r²SCAN run on CaPt3P2F2 (C2/m) finished: volume = 15.9 Å³/atom
r²SCAN+U run on hexagonal CoCuO2 (P6_3/mmc) finished: volume = 9.8 Å³/atom [observed: CoCuO2 (R-3m): volume = 10.05 Å³/atom (diffraction)]
r²SCAN run on FePd2Al3 (P-3m1) finished: volume = 13.6 Å³/atom
HSE run on tetragonal OsInO4 (I4_1md) finished: volume = 11.8 Å³/atom
r²SCAN run on tetragonal sodium niobate (I-42d) finished: volume = 14.2 Å³/atom [observed: NaNbO3 (Pbcm): volume = 11.88 Å³/atom (diffraction)]
r²SCAN run on tetragonal RuK3O3 (P4_2/mnm) finished: volume = 19.8 Å³/atom
r²SCAN+rVV10 run on monoclinic zirconium(IV) carbonate (P2_1/c) finished: volume = 12.4 Å³/atom
r²SCAN run on monoclinic HfTbNa3O5 (P2/c) finished: volume = 12.8 Å³/atom
r²SCAN+rVV10 run on Nb2SeS2 (Cmcm) finished: volume = 19.4 Å³/atom
r²SCAN run on HoNbO4 (P2/c) finished: volume = 12.0 Å³/atom
r²SCAN+rVV10 run on NaCd6Al5As4S8 (R3m) finished: volume = 23.8 Å³/atom
r²SCAN run on tetragonal Fe4TiSi3 (P4/mmm) finished: volume = 10.7 Å³/atom
r²SCAN run on monoclinic platinum(III) oxide (P2/m) finished: volume = 11.6 Å³/atom
r²SCAN run on tetragonal Pt9Si (P4/m) finished: volume = 15.1 Å³/atom
r²SCAN run on cubic Mn2VTi3C (Fd-3m), non-spin-polarized finished: volume = 12.7 Å³/atom
r²SCAN run on tetragonal bismuth oxyfluoride (I-4) finished: volume = 19.0 Å³/atom [observed: BiOF (P4/nmm): volume = 14.66 Å³/atom (diffraction)]